1. PuBiRb$_{2}$Se$_{4}$ (P2/m): r²SCAN+rVV10 mean Bader charge on rubidium atoms 0.79 e, mean Bader charge on bismuth atoms 1.19 e, mean Bader charge on plutonium atoms 1.75 e, mean Bader charge on selenium atoms -1.13 e
2. Zn$_{3}$La$_{4}$Sb$_{8}$ (I$\bar{4}$2m): r²SCAN+rVV10 g(E$_{F}$) 0.21 per eV per atom
3. AlInAuCa (Cmc2$_{1}$): r²SCAN density of states at the Fermi level with spin-orbit coupling 0.28 per eV per atom
4. WFeLa$_{3}$O$_{6}$S$_{3}$ (P6$_{3}$/m): r²SCAN Fe-projected spin moment magnitude from a calculation with spin-orbit coupling 3.61 μ_B
5. Ag4Al5 (C2/m): r²SCAN L* 91, CIE 1976 a* coordinate 0.00, CIE b* 6, chroma (C*$_{ab}$) 6
6. PtNi$_{8}$Co$_{4}$ (C2/m): r²SCAN local magnetic moment on Pt 0.37 μ_B
7. PdAgSbO$_{4}$ (Imma): r²SCAN atomic volume 13.6 Å3/atom
8. MoWZr (Imma): r²SCAN density of states at the Fermi level with spin-orbit coupling 0.47 per eV per atom
9. C14H14BrNO5 (P21): r²SCAN+rVV10 V$_{zz}$(N) -3.13 ×10²¹ V/m², asymmetry parameter of the electric field gradient at N 0.14, magnitude of e²qQ/h at the N site 1.55 MHz, highest-frequency N NQR line 1.21 MHz, V$_{zz}$(Br) 72.1 ×10²¹ V/m², asymmetry parameter of the electric field gradient at Br 0.09
10. Pd$_{2}$Ti$_{4}$N (Fd$\bar{3}$m): r²SCAN calculated band gap 0.00 eV
11. C$_{7}$H$_{11}$N$_{3}$O$_{2}$S (P$\bar{1}$): r²SCAN+rVV10 minimum carbon–hydrogen bond distance d$_{min}$ 1.08 Å, minimum oxygen–nitrogen bond distance d$_{min}$ 1.24 Å, minimum carbon–nitrogen bond distance d$_{min}$ 1.34 Å, minimum hydrogen–sulfur bond distance d$_{min}$ 1.35 Å
12. Nb$_{4}$InTe$_{8}$ (Imm2): r²SCAN+rVV10 Bader volume averaged over In sites 23.3 Å^3, Bader volume averaged over Nb sites 16.3 Å^3, Bader volume averaged over Te sites 34.4 Å^3
13. AlNbTi$_{2}$B$_{8}$ (P6/mmm): r²SCAN (remark: metallic, and in good metals electrons carry most of the heat) B/G 1.27, longitudinal sound velocity 10.2 km/s, S-wave velocity V$_{S}$ 6.35 km/s, Debye-averaged speed of sound 7.00 km/s, θ$_{Debye}$ 1013 K, minimal lattice thermal conductivity (k$_{min}$) 3.0 W/(m K)
14. C9H16B10N2 (P-1): r²SCAN+rVV10 shifted to the HSE06 gap static refractive index n(0) 1.82, ε$_{inf}$ 3.31, RI at 589 nm 1.86, double refraction at long wavelengths 0.252, birefringence value (Δn) at λ = 589 nm 0.287, Abbe number V$_{d}$ 29
15. ZnCuBa (P6$_{3}$/mmc): r²SCAN Drude plasma frequency 4.88 eV, root mean square (RMS) electron velocity on the Fermi surface 6.19 ×10⁵ m/s, λ × ρ$_{0}$ 13.8 ×10⁻¹⁶ Ω m², smallest principal plasma frequency 4.15 eV, maximum Drude plasma frequency 5.21 eV, ρ × λ (best axis) 13.1 ×10⁻¹⁶ Ω m²
16. TaNb6Ga (Pm-3): r²SCAN g(E$_{F}$) 0.74 per eV per atom
17. Sr6Si2NBr (Fm-3m): r²SCAN+rVV10 energy offset between the first and second valence bands 0.00 eV
18. Pt$_{2}$Nb (I4/mmm): r²SCAN atomic volume 16.2 Å3/atom [experimental value: Pt2Nb (Immm): volume = 15.60 Å³/atom (diffraction)]
19. 2H-NbS$_{2}$ (P6$_{3}$/mmc): r²SCAN+rVV10 Bader volume averaged over Nb sites 12.6 Å^3, Bader volume averaged over S sites 23.0 Å^3
20. AuCu$_{2}$Ti$_{2}$ (P4/mbm): r²SCAN interband imaginary permittivity ε″ at 3 eV 12, interband imaginary permittivity ε″ at 5 eV 9.6
21. MnC12N4H8Se2Cl2 (P-1): r²SCAN+rVV10 mean Bader charge on manganese atoms 1.46 e, mean Bader charge on carbon atoms 0.17 e, mean Bader charge on nitrogen atoms -1.21 e, mean Bader charge on hydrogen atoms 0.08 e, mean Bader charge on selenium atoms 1.10 e, mean Bader charge on chlorine atoms -0.74 e
22. FeIBr (P$\bar{1}$): r²SCAN+U+rVV10 net magnetic moment μ 0.00 μB/atom
23. TaHfSr$_{2}$O$_{6}$ (Fm$\bar{3}$m): r²SCAN interband imaginary permittivity ε″ at 0.5 eV 0.29, interband imaginary permittivity ε″ at 0.75 eV 0.08, interband imaginary permittivity ε″ at 1 eV 0.02, interband imaginary permittivity ε″ at 1.25 eV 0.01, interband imaginary permittivity ε″ at 1.5 eV 0.01, interband imaginary permittivity ε″ at 2 eV 0.59
24. Al$_{2}$Au$_{8}$Ag$_{3}$ (P2/m): r²SCAN atomic volume 18.4 Å3/atom
25. MoFrF$_{6}$ (Immm): r²SCAN+U V$_{zz}$(Fr) -4.86 ×10²¹ V/m², asymmetry parameter of the electric field gradient at Fr 0.05, V$_{zz}$(Mo) 17.5 ×10²¹ V/m², asymmetry parameter of the electric field gradient at Mo 0.06, magnitude of e²qQ/h at the Mo site 9.30 MHz, highest-frequency Mo NQR line 2.79 MHz
26. FePaOsO6 (C2/c): HSE06 largest unsigned sphere-projected magnetic moment among iron sites 3.43 μ_B, largest unsigned sphere-projected magnetic moment among osmium sites 1.33 μ_B, largest unsigned sphere-projected magnetic moment among oxygen sites 0.10 μ_B
27. RbCmSiS$_{4}$ (Pnma): r²SCAN+rVV10 energy above hull (E$_{hull}$) 0.0 meV per atom, atomization energy per atom 4.77 eV/atom, ρ$_{calc}$ 4.55 g cm⁻³, net magnetic moment 0.00 μB per formula unit, formation energy with SOC -1.601 eV/atom
28. Rb3Dy3US8 (R-3m): r²SCAN+rVV10 effective hole mass parallel to the ab plane 10 m_e
29. TlAgSO4 (P63): r²SCAN + spin-orbit coupling valence-band spin splitting 4 meV, conduction band spin-splitting energy 0.00 meV, spin-splitting coefficient α for conduction electrons 0.06 eV Å
30. Zr6ON (P-31c): r²SCAN magnitude of e²qQ/h at the O site 0.100 MHz, highest-frequency O NQR line 0.030 MHz, V$_{zz}$(N) -0.30 ×10²¹ V/m², asymmetry parameter of the electric field gradient at N 0.00, magnitude of e²qQ/h at the N site 0.146 MHz, highest-frequency N NQR line 0.110 MHz
31. Al$_{2}$Cu$_{5}$Mg (I4$_{1}$/amd): r²SCAN Bader volume averaged over Mg sites 5.1 Å^3, Bader volume averaged over Cu sites 15.9 Å^3, Bader volume averaged over Al sites 9.5 Å^3
32. ZrAc$_{2}$CaO$_{6}$ (P2$_{1}$/c): r²SCAN energy above hull (E$_{hull}$) 0.0 meV per atom, atomization energy per atom 6.83 eV/atom, ρ$_{calc}$ 7.40 g cm⁻³, formation energy with SOC -3.642 eV/atom